| formula | space group | system | theory | remark | result | measured |
|---|---|---|---|---|---|---|
| Y2PdCu3Ga4 | P-4m2 | - | r2SCAN+rVV10 | - | density of states within about 0.2 eV of the Fermi energy 0.461 states/eV per atom | - |
| K4Au2PBi | Amm2, no. 38 | - | DFT-r2SCAN | - | mean atomic volume 32.2 Å³/atom | - |
| Fe2TeS6 | P4_2/mnm, no. 136 | under an applied pressure of 5 GPa | DFT-r2SCAN | - | relative volume variation -9.972 % | - |
| RuNi6Cu | P4/mmm | - | MACE-MPA-0 (machine-learned potential) | - | ΔE_f 0.06 eV/atom | - |
| MgCd2SnO4 | Imm2 | - | DFT (LDA) | - | density of states within about 0.2 eV of the Fermi energy 0.028 states/eV per atom | - |
| TaNb2Ni2Al7 | Cm, no. 8 | under an applied pressure of 4 GPa | DFT-r2SCAN | - | density of states within about 0.4 eV of the Fermi energy 0.555 states/eV per atom | - |
| Pu3Sn | P4mm | - | rMS-RPBEl | doubtful: it includes the strain energy of another functional's geometry | ΔE_f -0.51 eV/atom | - |
| TaV5Rh2 | P-4m2, no. 115 | (001) plane strained biaxially by -2% | PET-OMAD-S (machine-learned potential) | - | mean atomic volume 13.4 Å³/atom | - |
| carbon dioxide | Pbcn, no. 60 | (100) plane strained biaxially by -2.25% | HSE06+D3 | - | mean atomic volume 15.0 Å³/atom | unstrained CO2 (Pa-3): volume 14.82 Å³/atom (150 K, diffraction) |
| CaCrCoC2 | I-4m2, no. 119 | parallel spin alignment | DFT (LDA) | doubtful: the run may have ended in a false, metastable or unconverged electronic or spin state | net spin moment 0.03 μB per atom | - |
| molybdenum(IV) bromide | C2/m, no. 12 | +1.6% strain along the [001] axis, no transverse cell relaxation | HISS | - | largest atomic spin magnetic moment 0.943 μB | - |
| CuFeBr2I2 | P1, no. 1 | (010) plane strained biaxially by +1% | DFT-HSE06 | - | maximum distance from Br to its first-shell neighbors 2.500 Å; lattice strain Δd/d_0 of the (010) planes -0.475 % | - |
| WMoPt2 | Cmmm | - | DFT-r2SCAN | - | polycrystalline transverse sound velocity 2.906 km/s; θ_D from the mean sound velocity 388.8 K | - |
| Lu3ZrAs4 | Cmmm | on the lattice of Y3ZrAs4 | PBEsol+SOC | - | density of states within about 0.2 eV of the Fermi energy 0.257 states/eV per atom | - |
| Rb4Te3Se | Pm | - | DFT-PBEsol | doubtful | electron effective mass m* 0.68 m_0 | - |
| Mg5S2SeTe2 | Cm | - | PET-OMAD-S (machine-learned potential) | - | ΔE_f -1.12 eV/atom | - |